Calculated properties

Task: estimate the LAK result for the (100) surface of stishovite (SiO2) in P42/mnm (8.4 Å film).
Answer: ionization energy 9.16 eV
In the lab, SiO2 (amorphous) shows an ionisation energy of 9.4 eV.

Q: What does GGA-PBEsol give for a sheet of Al5InTe3Se3 (remark: doubtful)?
A: The ionization energy is 5.43 eV.

Q: What does GGA-PBE give for the (110) surface of beta-Mg2P2O7 in C2/m (5.0 Å film)?
A: The ionization energy is 7.30 eV.

Task: estimate the vdW-DF-cx result for a sheet of GaTe.
Answer: ionization energy 5.30 eV

Task: estimate the HSE06 result for a sheet of W2S3Se in Cm (2 layers) (remark: doubtful).
Answer: ionization energy 5.14 eV

Task: estimate the SCAN result for the (11-20) surface plane of trigonal InAl2Sb3 in P3m1 (8.9 Å thick).
Answer: ionization energy 4.97 eV

Task: estimate the PBE+D3 result for a sheet of β-InSe (1-layer-thick film).
Answer: ionization energy 6.00 eV

Task: estimate the GGA-PBE result for a sheet of GeBiSbTe2Se2.
Answer: ionization energy 5.55 eV

Q: What does r²SCAN give for the (001) surface plane of orthorhombic Th2CeO6 in Immm (17.5 Å thick)?
A: The ionization energy is 4.62 eV.

Q: What does GGA-PBE give for the (101) surface plane of tetragonal CdIn2Se4 in I-42m (10.4 Å thick)?
A: The ionization energy is 5.54 eV.

Task: estimate the r²SCAN+rVV10 result for the (100) surface plane of tetragonal Si5C in I-4m2 (hydrogen-terminated film, 7.1 Å thick).
Answer: ionization energy 4.20 eV

Task: estimate the HSEsol result for the (110) surface plane of InP (12.6 Å thick).
Answer: ionization energy 5.65 eV
As measured, the (110) surface of InP (F-43m) has an ionisation energy of 5.85 eV ((110) face, photoemission).

Task: estimate the GGA-PBEsol result for the (11-20) surface plane of rhombohedral ordered Ga0.2Al0.8P0.4Sb0.6 in R3m (8.3 Å thick).
Answer: ionization energy 5.02 eV

Q: What does r²SCAN+SOC give for the (100) surface of BiYO2Te in I4mm (7.8 Å film)?
A: The ionization energy is 4.08 eV.

Task: estimate the LDA result for a sheet of WMoS4 in C2/m (1 layer).
Answer: ionization energy 6.08 eV

Task: estimate the GGA-PBE result for a sheet of BiSbSeTe2.
Answer: ionization energy 5.20 eV

Q: What does r²SCAN+D3(BJ) give for the (11-20) surface of InGaP2 in P3m1 (10.0 Å film)?
A: The ionization energy is 5.49 eV.

Q: What does LDA give for a sheet of orthorhombic ordered W0.5Mo0.5Se2 in Pmmn (2-layer-thick film)?
A: The ionization energy is 5.43 eV.

Task: estimate the GGA-PBE result for the (100) surface plane of orthorhombic ordered In0.6Al0.4As0.4Sb0.6 in Imm2 (4.4 Å thick).
Answer: ionization energy 4.90 eV

Task: estimate the optB88-vdW result for a sheet of monoclinic As2Te3 in C2/m (2-layer-thick film).
Answer: ionization energy 4.80 eV

Q: What does r²SCAN give for a sheet of monoclinic ordered Cd0.5Zn0.5Cl2 in C2/m (2-layer-thick film)?
A: The ionization energy is 8.21 eV.

Q: What does HSE06@PBE give for the (110) surface plane of 3C-SiC (hydrogen-terminated film, 4.6 Å thick)?
A: The ionization energy is 5.87 eV.

Task: estimate the GGA-PBE result for a (110) film of LiAlF4 (about 9 Å thick, with Cl for the outermost F).
Answer: ionization energy 8.16 eV

Q: What does GGA-PBE give for the (100) surface of YZnAsO in P4/nmm (7.9 Å film)?
A: The ionization energy is 3.65 eV.